formula & space group & system & method & remark & result & measured \\
\hline
Cd$_{6}$S$_{3}$SeTe$_{2}$ & P3m1 & - & DFT-LDA & doubtful: it includes the strain energy of another functional's geometry & heat of formation -0.51 eV/atom & - \\
MnNiInSn & F-43m & - & MS2 & - & electronic density of states near the Fermi level (within about 0.2 eV) 0.437 states/eV per atom; mean Fermi velocity ⟨v$_{F}$⟩ 5.313 10⁵ m/s; near-E$_{F}$ spin polarization 36.35 %; highest spin magnetic moment among all atomic sites 3.903 Bohr magnetons & - \\
SbVAs2Cl2 & P-6m2 & on the lattice of SbVAs2Br2 & PBE+D3(BJ) & - & electronic density of states near the Fermi level (within about 0.2 eV) 0.384 states/eV per atom; near-E$_{F}$ spin polarization 27.34 %; highest spin magnetic moment among all atomic sites 0.795 Bohr magnetons & - \\
KLiAu$_{2}$S$_{2}$ & Amm2 & (001)-plane biaxial strain: +1.6% & PBE+D3(BJ) & - & V/N 23.9 Å³ per atom & - \\
Au3CuSn4 & P2/m & -3% uniaxial strain along [001], other dimensions held & DFT (PBEsol) & - & computed E$_{g}$ 0.00 eV & - \\
Zn$_{4}$ZrSb$_{2}$As$_{2}$ & P4/mmm & - & DFT (PBEsol) & - & ρ 6.324 g/cm³; mean distance to the closest neighbouring atom 2.649 Å; lattice parameter a 3.933 Å; lattice parameter c 12.66 Å; mean distance between the antimony site and the 4 closest atoms 2.624 Å & - \\
AgInAsCl & I2$_{1}$2$_{1}$2$_{1}$ & (001)-plane biaxial strain: +2% & optB88-vdW & - & V/N 28.8 Å³ per atom & - \\
IrPdSi$_{2}$ & Pmc2$_{1}$ & - & MACE-MPA-0 (machine-learned potential) & - & lowest optical phonon frequency at Γ (imaginary shown as negative) 67.16 cm⁻¹ & - \\
anti-ThCr2Si2-type Er2BiO2 & I4/mmm & at 12 GPa & DFT (PBEsol) & - & lattice parameter a 3.681 Å; lattice parameter c 12.54 Å; ρ 11.25 g/cm³; mean distance to the closest neighbouring atom 2.378 Å; d$_{min}$(O–first shell) 2.147 Å; longest O–X distance (X = first-shell neighbor) 2.147 Å & Er2BiO2 (I4/mmm) at ambient pressure: a = 3.845 Å (powder) \\
MoVS$_{4}$ & P$\bar{6}$m2 & - & DFT (r2SCAN) & - & electronic density of states near the Fermi level (within about 0.2 eV) 0.130 states/eV per atom; near-E$_{F}$ spin polarization -53.62 %; highest spin magnetic moment among all atomic sites 0.979 Bohr magnetons & - \\
Mg2GeSiO6 & Cc & -2.4% biaxial strain in the (010) plane & SevenNet-0 (machine-learned potential) & - & strain energy E$_{s}$ 8.335 meV/atom; average in-plane stress (tensile positive) -5.196 GPa & - \\
L21 Co$_{2}$FeAl & - & - & DFT (PBEsol) & - & electronic density of states near the Fermi level (within about 0.2 eV) 0.275 states/eV per atom; mean Fermi velocity ⟨v$_{F}$⟩ 6.083 10⁵ m/s; near-E$_{F}$ spin polarization 56.58 %; highest spin magnetic moment among all atomic sites 2.693 Bohr magnetons & CoFe0.5Al0.5 (Pm-3m): ordered moment 2.68 μB (film, 10 nm, for Fe, 300 K, XMCD sum rules) \\
Ba$_{2}$BiTaS$_{6}$ & Fm$\bar{3}$m & - & MACE-MPA-0 (machine-learned potential) & - & lowest optical phonon frequency at Γ (imaginary shown as negative) -108.3 cm⁻¹ & - \\
Rb$_{3}$Ge$_{3}$Br$_{2}$ClI$_{6}$ & Cm & (001)-plane biaxial strain: +0.75% & DFT (PBE) & - & effective mass of electrons 0.07 m_0 & - \\
Ag$_{2}$GaAlO$_{4}$ & P$\bar{6}$m2 & (10$\bar{1}$0)-plane biaxial strain: +0.8% & PET-OMat-S (machine-learned potential) & - & V/N 12.1 Å³ per atom & - \\
KLiNb$_{2}$O$_{6}$ & R3m & (0001)-plane biaxial strain: +0.8% & PW91 & - & computed E$_{g}$ 2.15 eV & - \\
BaSr2Sn3O9 & P4/mmm & - & optB88-vdW & - & computed smallest direct gap 1.584 eV & - \\
AgP$_{2}$BiSe$_{6}$ & - & sheet & PW91 & doubtful & conduction band minimum below the vacuum level 4.35 eV & - \\
3C-aluminium nitride & - & - & DFT-LDA & - & V/N 10.2 Å³ per atom & AlN (P63mc): volume 10.43 Å³/atom (diffraction) \\
ordered Zr$_{0.5}$Ti$_{0.5}$Ge & Cmmm & - & DFT (PBE) & - & V/N 17.8 Å³ per atom & - \\
HfZr2SiO8 & C2/m & -2% uniaxial strain along [100] & DFT (PBEsol) & - & V/N 11.2 Å³ per atom & - \\
tetragonal Nb$_{4}$N$_{3}$ & - & - & DFT (PBEsol) & - & electronic density of states near the Fermi level (within about 0.2 eV) 0.403 states/eV per atom & - \\
bismuth(III) telluride & - & sheet, +3% uniaxial strain along the shortest lattice vector, other dimensions fixed & DFT (PBEsol) & - & strain energy E$_{s}$ 4.841 meV/atom; uniaxial membrane stress (negative in compression) 1.566 N/m & - \\
ordered Mg$_{0.25}$Zn$_{0.75}$S & Pmm2 & - & DFT (PBE) & - & effective mass of electrons 0.19 m_0 & - \\
MgTiGeO$_{5}$ & Amm2 & +2.4% (010) biaxial strain, out-of-plane dimension fixed & rigid-ion Morse (force field) & - & strain energy E$_{s}$ 12.24 meV/atom; average in-plane stress (tensile positive) 6.812 GPa & - \\
Nb2CrP & C2 & - & DFT (PBE) & - & lattice parameter a 13.98 Å; unit cell dimension b 4.934 Å; lattice parameter c 9.890 Å; β (conventional cell) 134.9 deg & - \\
Pb$_{2}$HfTiO$_{6}$ & P4mm & -1% uniaxial deformation along [001] & DFT (PBE) & - & computed E$_{g}$ 2.37 eV & - \\
GeOS & P4/nmm & - & LDA+U & - & V/N 13.1 Å³ per atom & - \\
ordered Hf$_{0.5}$Zr$_{0.5}$S$_{2}$ & - & sheet, in-plane ε$_{xx}$ = ε$_{yy}$ = -1.5% & DFT (PBE) & - & IP 6.33 eV & - \\
Hf$_{3}$TiNb$_{2}$N$_{6}$ & C2/m & uniaxial [001] strain of +3%, laterally clamped & TPSS & - & electronic density of states near the Fermi level (within about 0.4 eV) 0.365 states/eV per atom & - \\
Fe$_{6}$CoPt & P4/mmm & - & PET-OMat-S (machine-learned potential) & - & heat of formation -0.06 eV/atom & - \\
Li$_{2}$H$_{2}$OS & Pm & - & SevenNet-l3i5+D3(BJ) (machine-learned potential) & - & lowest optical phonon frequency at Γ (imaginary shown as negative) -181.9 cm⁻¹ & - \\